Crystal, Space group, System, Method, Remark, Result, experiment
InF3, Pm-3m, -, DFT (PBEsol), -, theoretical density 4.033 g cm⁻³; average distance from each atom to its closest neighbor 2.068 angstrom; a-axis lattice constant 4.136 angstrom; minimum pair distance r_min around In sites 2.068 angstrom, "InF3 (hexagonal, R-3c): density 4.39 g/cm³ (298 K)"
NbTaTiN3, P3m1, -, RPBE, -, DOS near E_F (about ±0.2 eV) 0.433 states/eV per atom, -
Ti3CoLa2O10, I-4m2, -, r2SCAN meta-GGA, -, net spin moment 0.19 μB/atom, -
defect chalcopyrite ZnGa2Se4, I-4, -, PBE+U, -, conduction-band effective mass 0.15 m_0, -
Ti4S2Se3Te3, P3m1, -, rVV10, -, DOS near E_F (about ±0.4 eV) 0.621 states/eV per atom, -
MoTi3Nb2N6, P4/mmm, -, rev-vdW-DF2, -, DOS near E_F (about ±0.4 eV) 0.527 states/eV per atom, -
Sn2Nb, Fddd, -0.5% [010] uniaxial strain, PET-MAD-S 1.6 (machine-learned potential), -, mean atomic volume 22.4 Å3/atom, unstrained Sn2Nb (Fddd): volume 22.19 Å³/atom (diffraction)
ScGe2SbS5, P3m1, -, DFT-LDA, -, orientationally averaged effective hole mass (harmonic average) 0.495 m_0, -
TiReSi, P-62m, +1% uniaxial strain along [0001], SevenNet-l3i5 (machine-learned potential), without LO-TO splitting, top zone-centre optical mode 367 cm^-1, -
Ba3SeTe2, P-6m2, -, GW (G₀W₀@PBE), -, calculated E_gap 2.82 eV, -
InS, -, "two-dimensional crystal, -0.75% in-plane uniaxial strain perpendicular to the shortest lattice vector", DFT (PBEsol), -, average distance from each atom to its closest neighbor 2.509 angstrom; geometric thickness (center to center of the outermost atoms) 5.166 angstrom; minimum first-shell distance around In 2.509 angstrom; longest center-to-vertex distance in the In coordination polyhedron 2.769 angstrom; transverse in-plane strain ε_trans 0.232 %, -
GaNaSeTe, R3m, -, DFT-LDA, -, heat of formation -0.18 eV/atom, -
Pb4SeTe3, R-3m, -2.4% biaxial strain in the (0001) plane, DFT-LDA, -, mean atomic volume 30.6 Å3/atom, -
MoN, P6_3/mmc, +1% (0001) biaxial strain, DFT (PBE), -, DOS near E_F (about ±0.2 eV) 0.414 states/eV per atom; elastic strain energy 4.152 meV atom⁻¹; half-trace of the in-plane stress tensor (compression negative) 6.769 GPa, -
Pb2TlIr2, P-3m1, -, PET-OMat-S (machine-learned potential), -, elastic constant C44 30.42 GPa, -
Zr2LaKO6, P4/mmm, -, DFT-LDA, doubtful, orientationally averaged effective hole mass (harmonic average) 1.592 m_0, -
BiNa2SbTe4, C2/m, -, PET-OMat-S (machine-learned potential), -, bulk modulus B_0 27 GPa, -
GaInNSb, Pmc2_1, -1% [001] uniaxial strain, DFT-LDA, -, "DOS near E_F (about ±0.2 eV) 0.123 states/eV per atom; elastic strain energy 0.766 meV atom⁻¹; uniaxial stress (+ tensile, − compressive) -1.212 GPa", -
WTa, Amm2, -, DFT (PBEsol), -, DOS near E_F (about ±0.2 eV) 0.710 states/eV per atom, -
Ti2Si3C5, R3m, "under biaxial strain of +2.4% in the (0001) plane, other dimensions fixed", DFT (PBEsol), -, elastic strain energy 18.50 meV atom⁻¹; half-trace of the in-plane stress tensor (compression negative) 10.46 GPa, -
InScY2N4, R3m, -, DFT (PBEsol), -, static k value 52.7, -
CaHBO3, P21/c, -1% biaxial strain in the (001) plane, DFT (PBE), -, longest center-to-vertex distance in the Ca coordination polyhedron 2.416 angstrom; out-of-plane strain normal to (001) 1.217 %, -
CrBr3, -, two-dimensional crystal, DFT (PBEsol), -, highest spin moment of any atom 2.850 μB, -
VTaSe4, Cmmm, -, optB88-vdW, -, DOS near E_F (about ±0.2 eV) 0.712 states/eV per atom; spin polarization ratio near the Fermi energy 71.69 %; highest spin moment of any atom 1.631 μB, -
chalcopyrite LiInSe2, I-42d, -, DFT (PBE), -, theoretical density 4.293 g cm⁻³; average distance from each atom to its closest neighbor 2.586 angstrom; a-axis lattice constant 6.040 angstrom; c lattice constant 11.86 angstrom; average distance from the Li site to its 4 nearest neighbors 2.572 angstrom, "a = 5.807, c = 11.81 Å (powder); LiInSe2 (orthorhombic, Pna21): density 4.47 g/cm³"
ScInBi2O6, R3, +2.25% shear strain between [0001] and [11-20], r2SCAN meta-GGA, -, calculated lowest direct bandgap 3.631 eV, -
paraelectric TaLiO3, -, -, DFT (PBE), -, orientationally averaged effective hole mass (harmonic average) 1.777 m_0, -
Pb6SSe2Te3, C2, +2.4% biaxial strain in the (100) plane, DFT (PBE), -, calculated E_gap 0.47 eV, -
TiLi2F6, P4_2/mnm, -, DFT (PBE), -, bulk modulus B_0 48 GPa, -
beta-Sn, I41/amd, -2% biaxial strain in the (001) plane, PET-MAD-S 1.6 (machine-learned potential), -, lowest zone-centre optic mode frequency (negative when imaginary) 34.38 cm^-1, -
Ga4As3Bi, Pmm2, -1.5% biaxial strain in the (001) plane, PBE+D3(BJ), -, DOS near E_F (about ±0.2 eV) 0.019 states/eV per atom, -
cubic TiPbO3, -, -, MACE-MPA-0 (machine-learned potential), without LO-TO splitting, top zone-centre optical mode 458 cm^-1, "TiPbO3 (tetragonal perovskite, P4mm): highest zone-centre phonon 626.8 cm⁻¹ (ceramic, 300 K, unpolarised Raman)"